Simulation summary

Formula, Space group, System, Functional, Remark, Result, lab value
YGe2SbTe5, P3m1, "neutral missing Te atom (v_{Te}) (next to 3 Ge and 3 Sb), 36-atom simulation cell, with respect to the elemental phases", LDA, doubtful: it includes the strain energy of another functional's geometry, formation energy E_f 2.49 eV, -
Al4CoRh2Ru(110) surface, P4mm, 4.2 Å thin film, r²SCAN, -, electronic DOS in a window of about ±0.2 eV centered on the Fermi energy 0.798 states/eV per atom, -
Si2CGe, R3m, "neutral Ge vacancy, 28-atom cell, from the pure elements", r²SCAN, doubtful, formation energy E_f -0.79 eV, -
Sn2VNb5, P-4m2, -, AM05, -, E_form -0.19 eV atom⁻¹, -
CaCd2Sb2, P-3m1, "(10-11) surface, 14.2 Å film", HSE06@PBE, -, VBM depth below vacuum 4.60 eV, -
demicheleite-(I) (bismuth thioiodide), Pnma, "(010) face, 4.2 Å thin film", GGA-PBE, -, computed electronic band gap 2.37 eV, bulk BiSI (Pnma): optical gap 1.64 eV (optical absorption)
zinc silicon nitride(11-20) surface, P3m1, 9.2 Å thin film, LDA, -, VBM depth below vacuum 5.47 eV, -
Cu2LiNaO2, Immm, -, PBEsol+U, doubtful: it includes the strain energy of another functional's geometry, energy relative to the composition-weighted average of LiCuO and NaCuO in their I4/mmm forms 47.70 meV per atom, -
Al2SeS(100) surface, Pmn21, 7.5 Å thin film, GGA-PBE, -, avg. NN distance rNN 2.289 Å; film thickness t from the outermost nuclear positions 6.311 Å; shortest interatomic contact 2.180 Å, -
indium monobismuthide(001) surface, P4/nmm, 14.7 Å thin film, GGA-PBEsol, -, vacuum work function 4.37 eV, -
Al2CaSi2(11-20) surface, P-3m1, 8.3 Å thin film, LDA, doubtful: it includes the strain energy of another functional's geometry, E_surf 1.03 J/m2, -
CuAu-ordered Ga2PAs, P-4m2, "Si substituting for As, 1 in 8", r²SCAN, -, cell length a 3.924 Å; unit-cell parameter c 5.561 Å; average distance from the dopant site to its 4 nearest neighbors 2.372 Å; relative change in volume per atom -0.226 %, -
Cd2TeSe, P-4m2, "neutral Te vacancy, 32-atom cell", HSE06@PBE, -, computed largest spacing between adjacent energy levels near the Fermi level 1.326 eV; computed electronic gap between occupied and empty levels 1.326 eV, -
AlIn2N3(010) surface, Imm2, 5.1 Å thin film, GGA-PBE, doubtful: it includes the strain energy of another functional's geometry, E_surf 1.56 J/m2, -
TiTaO4, I41md, "(110) surface, 9.5 Å film", PW91, -, VBM depth below vacuum 4.70 eV, -
Janus SnSSe, P3m1, -, HSE, -, "computed direct gap Eg,dir 2.077 eV", -
indium(II) telluride, -, ultrathin sheet, HSE06@PBE, -, computed electronic band gap 1.88 eV, -
Mo3WS6Se2, P-6m2, "neutral missing S atom (v_{S}) (site 2 of 3), calculated in a cell of 36 atoms", PBE+D3(BJ), -, average outward displacement of the defect's nearest neighbors 0.000 Å; max. displacement of host atoms 0.074 Å, -
zircon-type scandium(III) phosphate, -, -, SevenNet-l3i5+D3(BJ) (machine-learned potential), -, cell volume per atom 10.6 Å^3/atom, volume 10.50 Å³/atom (diffraction)
Al2CuAg2(001) surface, C2/m, 13.9 Å thin film, PBE+D3(BJ), doubtful, electronic DOS in a window of about ±0.2 eV centered on the Fermi energy 0.302 states/eV per atom, -
Ti3NbO8, Cmmm, "neutral missing O atom (v_{O}) (site 3 of 3), calculated in a cell of 24 atoms", GFN1-xTB (tight binding), -, electronic DOS in a window of about ±0.4 eV centered on the Fermi energy 0.787 states/eV per atom, -
SnPb2Se2Te, Imm2, -, HSE, -, computed electronic band gap 0.32 eV, -
O3-NaCoO2, R-3m, -, PW91, -, computed electronic band gap 0.93 eV, -
SiGe(10-10) surface, R-3m, "H-passivated thin film, t = 3.4 Å", GGA-PBEsol, -, surface energy γ relative to the bulk crystal and gas-phase H2 0.333 J/m2, -